When Mg2WN3 (P-1, #2) is calculated with a learned potential, on a structure that the potential relaxed and DFT didn't, the mean atomic volume of the structure optimised with a machine-learned potential and not with DFT is 9.92 Å^3/atom, the ΔEf with both energy and relaxation from an ML potential instead of DFT is -0.778 eV atom⁻¹ and the ΔE_MLIP vs. competing phases (MLIP-relaxed, not DFT-relaxed) is 168 meV atom⁻¹.
When NiCd3 (Pm-3m, #221) is calculated with a learned potential, on a structure that the potential relaxed and DFT didn't, the mean atomic volume of the structure optimised with a machine-learned potential and not with DFT is 17.28 Å^3/atom, the ΔEf with both energy and relaxation from an ML potential instead of DFT is 0.022 eV atom⁻¹ and the ΔE_MLIP vs. competing phases (MLIP-relaxed, not DFT-relaxed) is 68 meV atom⁻¹.
When Ba5Ir4As4Br2F4 (I4/mmm, #139) is calculated with a learned potential, on a structure that the potential relaxed and DFT didn't, the mean atomic volume of the structure optimised with a machine-learned potential and not with DFT is 21.45 Å^3/atom, the ΔEf with both energy and relaxation from an ML potential instead of DFT is -2.094 eV atom⁻¹ and the ΔE_MLIP vs. competing phases (MLIP-relaxed, not DFT-relaxed) is 28 meV atom⁻¹.
Experiment gives ScTe (P63/mmc) a volume of 24.71 Å³/atom (293 K, diffraction). We ran a learned potential, on a structure that the potential relaxed and DFT didn't on ScTe (C2/m) and found that its mean atomic volume of the structure optimised with a machine-learned potential and not with DFT is 27.49 Å^3/atom, its ΔEf with both energy and relaxation from an ML potential instead of DFT is -1.092 eV atom⁻¹ and its ΔE_MLIP vs. competing phases (MLIP-relaxed, not DFT-relaxed) is 222 meV atom⁻¹.
When Na6Sr3Zr26N39 (P3, #143) is calculated with a learned potential, on a structure that the potential relaxed and DFT didn't, the mean atomic volume of the structure optimised with a machine-learned potential and not with DFT is 13.89 Å^3/atom, the ΔEf with both energy and relaxation from an ML potential instead of DFT is -1.527 eV atom⁻¹ and the ΔE_MLIP vs. competing phases (MLIP-relaxed, not DFT-relaxed) is 48 meV atom⁻¹.
When Nd7Ni6In2Sn (Amm2) is calculated with a learned potential, on a structure that the potential relaxed and DFT didn't, the mean atomic volume of the structure optimised with a machine-learned potential and not with DFT is 22.05 Å^3/atom, the ΔEf with both energy and relaxation from an ML potential instead of DFT is -0.492 eV atom⁻¹ and the ΔE_MLIP vs. competing phases (MLIP-relaxed, not DFT-relaxed) is 31 meV atom⁻¹.
We ran a learned potential, on a structure that the potential relaxed and DFT didn't on AgZnSiBO5 (I-4) and found that its mean atomic volume of the structure optimised with a machine-learned potential and not with DFT is 14.96 Å^3/atom, its ΔEf with both energy and relaxation from an ML potential instead of DFT is -2.156 eV atom⁻¹ and its ΔE_MLIP vs. competing phases (MLIP-relaxed, not DFT-relaxed) is 116 meV atom⁻¹.
We ran a learned potential, on a structure that the potential relaxed and DFT didn't on BaYO2 (R-3m, #166) and found that its mean atomic volume of the structure optimised with a machine-learned potential and not with DFT is 16.59 Å^3/atom, its ΔEf with both energy and relaxation from an ML potential instead of DFT is -3.111 eV atom⁻¹ and its ΔE_MLIP vs. competing phases (MLIP-relaxed, not DFT-relaxed) is 134 meV atom⁻¹.
When Mg2Zr5N8 (Immm) is calculated with a learned potential, on a structure that the potential relaxed and DFT didn't, the mean atomic volume of the structure optimised with a machine-learned potential and not with DFT is 13.83 Å^3/atom, the ΔEf with both energy and relaxation from an ML potential instead of DFT is -1.495 eV atom⁻¹ and the ΔE_MLIP vs. competing phases (MLIP-relaxed, not DFT-relaxed) is 127 meV atom⁻¹.
When Li7BeO16 (Cm, #8) is calculated with a learned potential, on a structure that the potential relaxed and DFT didn't, the mean atomic volume of the structure optimised with a machine-learned potential and not with DFT is 8.59 Å^3/atom, the ΔEf with both energy and relaxation from an ML potential instead of DFT is -1.044 eV atom⁻¹ and the ΔE_MLIP vs. competing phases (MLIP-relaxed, not DFT-relaxed) is 197 meV atom⁻¹.
We ran a learned potential, on a structure that the potential relaxed and DFT didn't on Mg3Pd2 (P4/mbm) and found that its mean atomic volume of the structure optimised with a machine-learned potential and not with DFT is 17.19 Å^3/atom, its ΔEf with both energy and relaxation from an ML potential instead of DFT is -0.583 eV atom⁻¹ and its ΔE_MLIP vs. competing phases (MLIP-relaxed, not DFT-relaxed) is 49 meV atom⁻¹.
We ran a learned potential, on a structure that the potential relaxed and DFT didn't on TaNi5Te2 (I4/mmm, #139) and found that its mean atomic volume of the structure optimised with a machine-learned potential and not with DFT is 16.32 Å^3/atom, its ΔEf with both energy and relaxation from an ML potential instead of DFT is -0.290 eV atom⁻¹ and its ΔE_MLIP vs. competing phases (MLIP-relaxed, not DFT-relaxed) is 16 meV atom⁻¹.
When CsSc22C17 (P-1) is calculated with a learned potential, on a structure that the potential relaxed and DFT didn't, the mean atomic volume of the structure optimised with a machine-learned potential and not with DFT is 15.46 Å^3/atom, the ΔEf with both energy and relaxation from an ML potential instead of DFT is -0.504 eV atom⁻¹ and the ΔE_MLIP vs. competing phases (MLIP-relaxed, not DFT-relaxed) is 119 meV atom⁻¹.
When Sr2WO6 (P21/c, #14) is calculated with a learned potential, on a structure that the potential relaxed and DFT didn't, the mean atomic volume of the structure optimised with a machine-learned potential and not with DFT is 15.42 Å^3/atom, the ΔEf with both energy and relaxation from an ML potential instead of DFT is -2.579 eV atom⁻¹ and the ΔE_MLIP vs. competing phases (MLIP-relaxed, not DFT-relaxed) is 81 meV atom⁻¹.
When ErZnGe (P63/mmc, #194) is calculated with a learned potential, on a structure that the potential relaxed and DFT didn't, the mean atomic volume of the structure optimised with a machine-learned potential and not with DFT is 19.50 Å^3/atom, the ΔEf with both energy and relaxation from an ML potential instead of DFT is -0.649 eV atom⁻¹ and the ΔE_MLIP vs. competing phases (MLIP-relaxed, not DFT-relaxed) is 44 meV atom⁻¹.
We ran a learned potential, on a structure that the potential relaxed and DFT didn't on Hf3IrPt2Ge3 (P3m1, #156) and found that its mean atomic volume of the structure optimised with a machine-learned potential and not with DFT is 18.97 Å^3/atom, its ΔEf with both energy and relaxation from an ML potential instead of DFT is -0.933 eV atom⁻¹ and its ΔE_MLIP vs. competing phases (MLIP-relaxed, not DFT-relaxed) is 51 meV atom⁻¹.
We ran a learned potential, on a structure that the potential relaxed and DFT didn't on CuMnTe2 (I-42d, #122) and found that its mean atomic volume of the structure optimised with a machine-learned potential and not with DFT is 27.70 Å^3/atom, its ΔEf with both energy and relaxation from an ML potential instead of DFT is -0.247 eV atom⁻¹ and its ΔE_MLIP vs. competing phases (MLIP-relaxed, not DFT-relaxed) is 90 meV atom⁻¹.
When Li31GdCO7Cl16 (P1, #1) is calculated with a learned potential, on a structure that the potential relaxed and DFT didn't, the mean atomic volume of the structure optimised with a machine-learned potential and not with DFT is 13.76 Å^3/atom, the ΔEf with both energy and relaxation from an ML potential instead of DFT is -1.936 eV atom⁻¹ and the ΔE_MLIP vs. competing phases (MLIP-relaxed, not DFT-relaxed) is 82 meV atom⁻¹.
We ran a learned potential, on a structure that the potential relaxed and DFT didn't on ZrAu3 (I4/mmm, #139) and found that its mean atomic volume of the structure optimised with a machine-learned potential and not with DFT is 17.69 Å^3/atom, its ΔEf with both energy and relaxation from an ML potential instead of DFT is -0.463 eV atom⁻¹ and its ΔE_MLIP vs. competing phases (MLIP-relaxed, not DFT-relaxed) is 56 meV atom⁻¹.
When ordered Mg0.2Zn0.8S (Imm2, #44) is calculated with a learned potential, on a structure that the potential relaxed and DFT didn't, the mean atomic volume of the structure optimised with a machine-learned potential and not with DFT is 19.36 Å^3/atom, the ΔEf with both energy and relaxation from an ML potential instead of DFT is -1.134 eV atom⁻¹ and the ΔE_MLIP vs. competing phases (MLIP-relaxed, not DFT-relaxed) is 37 meV atom⁻¹.
We ran a learned potential, on a structure that the potential relaxed and DFT didn't on HfTa15AsS3 (P4mm, #99) and found that its mean atomic volume of the structure optimised with a machine-learned potential and not with DFT is 17.71 Å^3/atom, its ΔEf with both energy and relaxation from an ML potential instead of DFT is -0.423 eV atom⁻¹ and its ΔE_MLIP vs. competing phases (MLIP-relaxed, not DFT-relaxed) is 78 meV atom⁻¹.
When Mg3Ga2Ti2O10 (C2/c) is calculated with a learned potential, on a structure that the potential relaxed and DFT didn't, the mean atomic volume of the structure optimised with a machine-learned potential and not with DFT is 10.68 Å^3/atom, the ΔEf with both energy and relaxation from an ML potential instead of DFT is -2.905 eV atom⁻¹ and the ΔE_MLIP vs. competing phases (MLIP-relaxed, not DFT-relaxed) is 69 meV atom⁻¹.
Experimentally, ScP (Fm-3m) has a volume of 18.74 Å³/atom (diffraction) and a formation enthalpy of -1.78 eV/atom (298 K, Knudsen effusion at 1767-2209 K). We ran a learned potential, on a structure that the potential relaxed and DFT didn't on ScP (scandium phosphide) (Fm-3m, #225) and found that its mean atomic volume of the structure optimised with a machine-learned potential and not with DFT is 18.51 Å^3/atom, its ΔEf with both energy and relaxation from an ML potential instead of DFT is -1.635 eV atom⁻¹ and its ΔE_MLIP vs. competing phases (MLIP-relaxed, not DFT-relaxed) is -271 meV atom⁻¹.
We ran a learned potential, on a structure that the potential relaxed and DFT didn't on Tm3Ni6Zn2 (Im-3m, #229) and found that its mean atomic volume of the structure optimised with a machine-learned potential and not with DFT is 15.37 Å^3/atom, its ΔEf with both energy and relaxation from an ML potential instead of DFT is -0.463 eV atom⁻¹ and its ΔE_MLIP vs. competing phases (MLIP-relaxed, not DFT-relaxed) is -7 meV atom⁻¹.